Compound & Symmetry & System & Theory & Remark & Result & experiment \\
\hline
monoclinic In$_{2}$Ga$_{2}$Se$_{3}$Te & Cm, #8 & - & r2SCAN+D3(BJ) & - & cell parameter a 16.77 Å; lattice parameter b 3.977 Å; lattice constant c 6.902 Å; density 5.347 g cm⁻³; ⟨d$_{NN}$⟩ 2.539 Å; conventional unit cell angle β 98.11 ° & - \\
tetragonal TlAgCd$_{2}$F$_{4}$Cl$_{2}$ & I4mm, #107 & under an applied pressure of 1 GPa & r2SCAN & - & cell parameter a 6.071 Å; lattice constant c 10.84 Å; density 5.684 g cm⁻³; ⟨d$_{NN}$⟩ 2.355 Å; ⟨d⟩ from the Ag site to its 4 NNs 2.529 Å & - \\
orthorhombic intermetallic MnRu$_{2}$Bi & Immm, #71 & - & r2SCAN & - & cell parameter a 4.478 Å; lattice parameter b 4.478 Å; lattice constant c 6.333 Å; density 12.19 g cm⁻³; ⟨d$_{NN}$⟩ 2.742 Å; mean interatomic distance between ruthenium and its 8 nearest neighbouring atoms 2.742 Å & - \\
monoclinic intermetallic Ir$_{2}$In$_{2}$Al & C2/m, #12 & - & r2SCAN & - & cell parameter a 6.833 Å; lattice parameter b 8.094 Å; lattice constant c 3.917 Å; density 11.99 g cm⁻³; ⟨d$_{NN}$⟩ 2.604 Å; mean interatomic distance between aluminum and its 4 nearest neighbouring atoms 2.461 Å & - \\
ReFeNi & P3m1 & - & PBEsol & not the ground state & cell parameter a 2.609 Å; lattice constant c 6.181 Å; density 13.71 g cm⁻³; ⟨d$_{NN}$⟩ 2.508 Å & - \\
Rb2AsOF5 & I4mm & +0.5% biaxial strain in the (110) plane & r2SCAN & - & cell parameter a 5.904 Å; lattice constant c 9.037 Å; density 3.762 g cm⁻³; ⟨d$_{NN}$⟩ 2.037 Å; d$_{min}$(Rb–first shell) 2.993 Å; maximum distance from Rb to its first-shell neighbors 3.171 Å & - \\
MnP-type vanadium monosulfide & - & (001)-plane biaxial strain: -1% & PBEsol & - & cell parameter a 5.713 Å; lattice parameter b 3.118 Å; lattice constant c 5.767 Å; density 5.366 g cm⁻³; ⟨d$_{NN}$⟩ 2.298 Å; d$_{min}$(S–first shell) 2.298 Å & VS (Pnma): a = 5.854, b = 3.31, c = 5.825 Å (diffraction, on the paper's own axes); unstrained VS (hexagonal, P63/mmc): density = 4.89 g/cm³ (theoretical density) \\
triclinic GaPOS$_{3}$ & P1, #1 & uniaxial strain ε = +2.4% along [001] & r2SCAN & - & cell parameter a 5.300 Å; lattice parameter b 5.628 Å; lattice constant c 5.815 Å; density 2.751 g cm⁻³; ⟨d$_{NN}$⟩ 1.856 Å; d$_{min}$(S–first shell) 2.044 Å & - \\